First-principles data

We ran HSE06@PBE on MgSnN2 (I-42d) and found that its theoretical band-gap energy is 2.12 eV. Measurements on MgSnN2 (alloy, Fm-3m) find a band gap of 2.3 eV.

We ran HSE06@PBE on Mg3SiO5 (R3m) and found that its theoretical band-gap energy is 4.12 eV.